[r2SCAN+rVV10] tetragonal Sn3InTe4 (space group P4/mmm, tetragonal), (110) surface: surface energy σ = 0.33 J m-2
[r²SCAN] D019 Co3W, (0001) surface: workfunction = 5.04 eV
[GGA-PBEsol] cubic Mg16S15Br (space group I-43m, cubic): total magnetic moment per atom = 0.00 μB/atom
[r2SCAN+rVV10] tetragonal ZnPt5As (space group P4/mmm, tetragonal), (112) surface: surface energy σ = 1.77 J m-2
[HSE] monoclinic TaMgLaCaO6 (space group Pc, monoclinic): total magnetic moment per atom = 0.00 μB/atom
[r²SCAN] magnesium aluminum oxide spinel: calculated bandgap = 6.20 eV
[r2SCAN+rVV10] tetragonal SnHf2Sb3 (space group P-4m2, tetragonal), (110) surface: surface energy σ = 1.02 J m-2
[r2SCAN+rVV10] monoclinic SnAl2O5 (space group C2/c, monoclinic): volumetric mass density = 4.76 g/cm3, formation energy with respect to competing phases = 403 meV atom⁻¹, cohesion energy = 5.59 eV/atom
[vdW-DF3-opt2] orthorhombic InAsSe (space group Pnma, orthorhombic): volumetric mass density = 5.58 g/cm3, formation energy with respect to competing phases = 38 meV atom⁻¹
[r²SCAN] triclinic ordered CuIn0.5Al0.5Se0.5S1.5 (space group P1, triclinic), (01-1) surface: surface energy σ = 0.52 J m-2
[r2SCAN+U] perovskite calcium manganate (space group Pnma, orthorhombic): ΔH_f = -2.54 eV/atom [lab value: formation enthalpy = -1238 kJ/mol, or -2.566 eV/atom (powder)]
[r²SCAN] Hf3GaC2 (space group P63/mmc), dilute Cr solute: E_sol(Cr) = 1.05 eV, dissolution energy of chromium at saturation = 1.14 eV, misfit volume of Cr = -6.5 Å^3
[the study of a defect (r2SCAN, against HSE06's band edges)] BeZnSi2As4 (space group I-4), As on Si's site: energy of formation of the defect with the Fermi energy at the gap centre, in the growth limit that favours it = 0.95 eV, defect formation energy at mid-gap on the lowest-energy site under the most favorable growth conditions = 0.86 eV
[RPBE] tetragonal PbIn6Pt2Ce (space group I4/mmm, tetragonal), (001) surface: CO adsorption energy (RPBE) = -0.83 eV, COOH adsorption energy (RPBE) = -0.89 eV, E_ads(CO) − E_ads(COOH) (RPBE) = 0.06 eV
[r2SCAN+rVV10] orthorhombic NbAg3Te2Se2 (space group Cmm2, orthorhombic): ΔH_f = -0.35 eV/atom
[r²SCAN] monoclinic Hf5ScN4 (space group C2/m, monoclinic), Cu in dilute solid solution: E_sol(Cu) = 2.25 eV, dissolution energy of copper at saturation = 2.79 eV, misfit volume of Cu = 13.2 Å^3, ΔH_sol(saturation) − ΔH_sol(elemental reference) = 0.54 eV
[r2SCAN+rVV10] cubic ordered Mg0.25Zn0.75Se (space group P-43m, cubic), (100) surface: surface energy σ = 0.68 J m-2
[r²SCAN] triclinic Au7Ba4SbF32 (space group P1, triclinic): elastic shear modulus = 11 GPa, elastic modulus (E) = 28 GPa
[r²SCAN] Hf2Pt9Cd (space group P4/mmm): calculated bandgap = 0.00 eV
[the study of a defect (r2SCAN, against HSE06's band edges, with one trapped carrier's self-interaction removed)] monoclinic dibismuth trimolybdenum dodecaoxide (space group P2_1/c, monoclinic), Li at an interstitial site (Li_i): energy of formation of the defect with the Fermi energy at the gap centre, in the growth limit that favours it = -0.43 eV, interstitial E_f at E_F = E_g/2 (elemental chemical potential) = -3.64 eV
[RPBE] cubic Cu2LiSi (space group Fm-3m, cubic), (110) surface: hydrogen adsorption energy calculated with the RPBE functional = -0.39 eV
[r²SCAN] orthorhombic silicon monoselenide (space group Pmna, orthorhombic): mean atomic volume = 27.9 A^3/atom
[r²SCAN] orthorhombic Al2AuTm (space group Cmcm, orthorhombic), (132) surface: surface energy σ = 1.37 J m-2
[r²SCAN] monoclinic GaLu15O16Se8 (space group Cm, monoclinic), (130) surface: surface energy σ = 0.85 J m-2
[r²SCAN] LaPt2B (space group P6222): total magnetic moment per atom = 0.00 μB/atom
[r2SCAN+rVV10] monoclinic antimony(III) phosphate (space group P2_1/m, monoclinic): elastic shear modulus = 25 GPa, elastic modulus (E) = 63 GPa
[r2SCAN+rVV10] tetragonal ordered Cd0.25Zn0.75S (space group I-42m, tetragonal): bulk modulus = 76 GPa
[r²SCAN] tetragonal TiScO (space group P4/nmm, tetragonal), (001) surface: surface energy σ = 1.15 J m-2
[r²SCAN] tetragonal GaCo4Fe3 (space group P4/mmm, tetragonal): average energy of a set of vacancies = 1.82 eV
[r²SCAN] tetragonal Zn9Pt2La (space group I4_1/amd, tetragonal), (110) surface: surface energy σ = 1.15 J m-2
[HSE] Ba2YCoO5 (space group P21/c): total magnetic moment per atom = 0.00 μB/atom
[r²SCAN] Zn2Ni3SbO8 (space group P4332), (210) surface: surface energy σ = 1.50 J m-2